| Formula | Space group | Case | experiment | Theory | Remark | Atomic volume [Å^3/atom] |
|---|---|---|---|---|---|---|
| Ir1 Ni2 Sn1 | P4/mmm | - | - | PBEsol | - | 13.5 |
| Hg2ZnSeTe2 | P3m1 | at 6 GPa | - | vdW-DF | - | 30.4 |
| ordered CdS$_{0.8}$Se$_{0.2}$ | I4/m | uniaxial strain ε = -2% along [001] | - | vdW-DF-C09 | - | 20.3 |
| C2 Si1 V1 | P3m1 | uniaxial strain ε = -1% along [11-20] | - | r²SCAN | - | 10.8 |
| C$_4$H$_3$BrN$_2$ | P2$_1$/c | at 2 GPa | C4H3BrN2 (P21/c) at ambient pressure: volume = 12.61 Å³/atom (193 K, diffraction) | r2SCAN+D4 | - | 10.8 |
| Ca2 In2 Zn1 | C2/m | - | - | r²SCAN | - | 26.7 |
| Pb2 Rh6 Sn1 Ti3 | Immm | - | - | HSE06 | - | 15.7 |
| ThCr2Si2-type BaCu$_2$S$_2$ | - | uniaxial strain ε = +0.75% along [110] | unstrained BaCu2S2 (Pnma): volume = 19.51 Å³/atom (diffraction) | r²SCAN | - | 19.1 |
| CoCu5Al4 | P3m1 | - | - | HSE06 | doubtful: the run may have ended in a false, metastable or unconverged electronic or spin state | 13.6 |
| Co2 Hf3 Ni2 Si5 | Pmm2 | at 4 GPa | - | PBEsol | - | 14.7 |
| thoreaulite (Ta$_2$SnO$_6$) | - | uniaxial strain ε = -2% along [010] | unstrained Ta2SnO6 (Cc): volume = 12.85 Å³/atom (diffraction) | PET-OMAD-S+D3(BJ) (machine-learned potential) | - | 12.5 |
| Nb1 O6 Pb2 Y1 | C2/m | biaxially strained by +1.6% in the (001) plane | - | PET-OMat-S (machine-learned potential) | - | 15.0 |